First-principles data

formula, space group, system, functional, result, experiment
Ca2ThF8, I4/mmm, -, PBE0, net spin moment 0.0 μB/atom, -
CrB, Cmcm, -, r²SCAN, maximum magnetic moment on an individual atom 0.52 μ_B; modulus of the electron spin polarization P(EF) 0.0 %, -
orthorhombic SrB2O4, Aea2, -, r²SCAN+rVV10, G 40 GPa; Young modulus 102 GPa, -
NdAlO3 perovskite, R-3c, -, PBE, G 117 GPa; Young modulus 290 GPa, -
triclinic Ba3Mn2Fe2O8 (barium manganese iron oxide), P1, -, r²SCAN, D_calc 5.08 g/cm³; energy of cohesion 5.24 eV per atom, -
cubic Li4Al3H13 (lithium aluminum hydride), P-43m, -, r²SCAN, D_calc 0.44 g/cm³; energy of cohesion 2.56 eV per atom, -
orthorhombic CsVO2 (cesium vanadium oxide), Pnma, -, r²SCAN+U, maximum magnetic moment on an individual atom 1.36 μ_B; μ_0M_s 0.00 T; magnetic energy difference ΔE = E_other − EFM (lowest-energy other order) -28 meV per magnetic atom, -
trigonal BaSrFe4O8 (barium strontium iron oxide), P31m, -, r²SCAN, theoretical E_gap 2.8 eV, -
rhombohedral Mg7Zr3As4Se6, R-3m, -, LDA, volume per atom 20 Å³/atom, -
orthorhombic BaSi6N8, Imm2, -, r²SCAN, volume per atom 12 Å³/atom, -
alpha-quartz-type FePO4, -, -, r²SCAN+U, maximum magnetic moment on an individual atom 3.86 μ_B; μ_0M_s 0.00 T; magnetic energy difference ΔE = E_other − EFM (lowest-energy other order) -16.1 meV per magnetic atom, "FePO4 (Pnma): ordered moment 4.15 μB (for Fe, at 2 K, by neutron diffraction, on a powder)"
tetragonal CdInAlTe4 (cadmium indium aluminum telluride), I-4, (100) facet, r²SCAN, depth of the valence band maximum below the vacuum level in semilocal DFT 6.09 eV; χ (semilocal DFT) 4.25 eV, -
tetragonal Cs2PtI2Cl4, I4/mmm, -, HSE06, "theoretical smallest direct band-gap energy Eg,dir 1.81 eV", -
monoclinic NaSn2IrS6 (sodium tin iridium sulfide), C2/m, -, PBE, D_calc 4.30 g/cm³; formation energy with respect to competing phases -80 meV per atom, -
hexagonal SrBi2O6 (strontium bismuth oxide), P63/mcm, -, r²SCAN, electronic part of the relative permittivity at the r²SCAN level 3.98, -
Cs2AgBiBr6, R-3m, -, HSEsol, net spin moment 0.0 μB/atom, -